1. Pt6Ga8Si in R-3: r2SCAN+SOC density of states within about 0.4 eV of the Fermi level 0.210 states/eV per atom
2. Pd2Si in Fm-3m, Ga-on-Si substitution (Ga(Si)), site fraction 1/8: revTPSS density of states within about 0.4 eV of the Fermi level 0.448 states/eV per atom
3. TaNbIn in I4mm, Pb-on-In substitution (Pb(In)), site fraction 1/9: r2SCAN+SOC density of states within about 0.4 eV of the Fermi level 0.693 states/eV per atom
4. Ti2TaNb3 in P-1: vdW-DF-cx density of states within about 0.4 eV of the Fermi level 1.471 states/eV per atom
5. HfZrS3Te in P-3m1, neutral S-on-Hf antisite (S(Hf)), simulation box of 36 atoms: r²SCAN density of states within about 0.4 eV of the Fermi level 0.268 states/eV per atom
6. Pd5Cu2Sb in Fmmm, Ni-on-Cu substitution (Ni(Cu)), site fraction 1/8: r²SCAN density of states within about 0.4 eV of the Fermi level 0.505 states/eV per atom, spin polarisation near the Fermi level -12.06 %, net spin moment of the cell 1.629 μB, largest spin moment on one atom 1.198 μB
7. AlB2-type ScB2, K-on-Sc substitution (K(Sc)), site fraction 1/8: GGA-PBEsol density of states within about 0.4 eV of the Fermi level 0.309 states/eV per atom
8. Sc2AsSe in P63/mmc, V substituting for Sc, 1 in 16: HSE06 density of states within about 0.4 eV of the Fermi level 0.333 states/eV per atom, spin polarisation near the Fermi level -4.84 %, net spin moment of the cell 2.553 μB, largest spin moment on one atom 2.575 μB
9. Ba2IrCuO6 in I4/m, neutral Ba monovacancy (V(Ba)), simulation box of 30 atoms: r²SCAN (remark: not the ground state; doubtful) density of states within about 0.4 eV of the Fermi level 0.440 states/eV per atom, spin polarisation near the Fermi level 68.00 %, net spin moment of the cell 5.913 μB, largest spin moment on one atom 1.119 μB
10. Y6AlTe2 in P-62m, neutral native Y interstitial (Y(i)), simulation box of 27 atoms: GGA-PBEsol density of states within about 0.4 eV of the Fermi level 1.088 states/eV per atom
11. Y2Ir3PdGa4 in C222: mBEEF density of states within about 0.4 eV of the Fermi level 0.514 states/eV per atom
12. CoNi in P-3m1: GGA-PBEsol density of states within about 0.4 eV of the Fermi level 1.080 states/eV per atom, spin polarisation near the Fermi level -62.42 %, largest spin moment on one atom 1.663 μB; vs experiment: CoNi (alloy, Fm-3m): ordered moment = 1.8 μB (for Co, neutron diffuse scattering)
13. Ta2Mo3S10 in Cm: rev-vdW-DF2 density of states within about 0.4 eV of the Fermi level 0.356 states/eV per atom
14. Ni2In3 in P-3m1, Ta-on-Ni substitution (Ta(Ni)), site fraction 1/12: r2SCAN+rVV10 density of states within about 0.4 eV of the Fermi level 0.384 states/eV per atom
15. Zr6BiSb in Pm-3, Al-on-Sb substitution (Al(Sb)), site fraction 1/8: GGA-PBEsol density of states within about 0.4 eV of the Fermi level 1.311 states/eV per atom
16. Mn3Co2Pt3Ni4 in P4mm: vdW-DF density of states within about 0.4 eV of the Fermi level 1.221 states/eV per atom, spin polarisation near the Fermi level -10.23 %, largest spin moment on one atom 3.448 μB
17. SrRh2 in P63/mmc: WC density of states within about 0.4 eV of the Fermi level 1.062 states/eV per atom
18. ZrNi2Al5 in C2/m: OFR2 density of states within about 0.4 eV of the Fermi level 0.306 states/eV per atom
19. Zr2Ti3CrN6 in Amm2, neutral N monovacancy (V(N)) (site 3 of 6), simulation box of 24 atoms: GGA-PBEsol density of states within about 0.4 eV of the Fermi level 0.409 states/eV per atom, spin polarisation near the Fermi level 1.78 %, net spin moment of the cell 4.886 μB, largest spin moment on one atom 2.169 μB
20. Mg5Rh6Cu in C2/m: HSE03 density of states within about 0.4 eV of the Fermi level 0.530 states/eV per atom
21. CaLa2Cu4Si4 in Immm, neutral La vacancy, 33-atom cell: MS-B86bl density of states within about 0.4 eV of the Fermi level 0.459 states/eV per atom
22. Zr6C5O in C2/m: GGA-PBEsol density of states within about 0.4 eV of the Fermi level 0.224 states/eV per atom, shear modulus (Hill average) 174.6 GPa, Young's modulus (Hill average) 419.3 GPa, Poisson's ratio (Hill average) 0.201, longitudinal speed of sound in a polycrystal 8.251 km/s, transverse speed of sound in a polycrystal 5.049 km/s
23. Pt3In2 in P63/mmc, Hf-on-In substitution (Hf(In)) (site 2 of 3), site fraction 1/16: r2SCAN+SOC density of states within about 0.4 eV of the Fermi level 0.257 states/eV per atom
24. LiIrBi2O6 in R3, Sn-on-Bi substitution (Sn(Bi)) (site 1 of 2), site fraction 1/8: SG4 density of states within about 0.4 eV of the Fermi level 0.433 states/eV per atom
25. Ca2CuO3 in Immm, Se-on-Cu substitution (Se(Cu)), site fraction 1/5: HSE06 density of states within about 0.4 eV of the Fermi level 0.064 states/eV per atom
26. PtAu3 in Pmm2, neutral Au vacancy (site 3 of 3), 32-atom cell: GGA-PBEsol density of states within about 0.4 eV of the Fermi level 0.469 states/eV per atom
27. Hf4AuZnC2 in P-6m2, B substituting for C, 1 in 8: r²SCAN density of states within about 0.4 eV of the Fermi level 0.566 states/eV per atom
28. NbWRuCo5 in Pmm2, neutral Nb monovacancy (V(Nb)), simulation box of 32 atoms: rev-vdW-DF2 density of states within about 0.4 eV of the Fermi level 1.242 states/eV per atom
29. Ta2GaC MAX phase in P63/mmc: LDA density of states within about 0.4 eV of the Fermi level 0.358 states/eV per atom
30. BaCu in R-3m: BEEF-vdW density of states within about 0.4 eV of the Fermi level 0.794 states/eV per atom
31. ZrNbAlC in P63mc, In-on-Al substitution (In(Al)), site fraction 1/8: r²SCAN density of states within about 0.4 eV of the Fermi level 0.337 states/eV per atom
32. CoPd in P21/m: BEEF-vdW density of states within about 0.4 eV of the Fermi level 1.059 states/eV per atom, spin polarisation near the Fermi level -75.35 %, largest spin moment on one atom 1.906 μB; vs experiment: CoPd (alloy, Fm-3m): ordered moment = 2 μB (for Co, neutron diffuse scattering)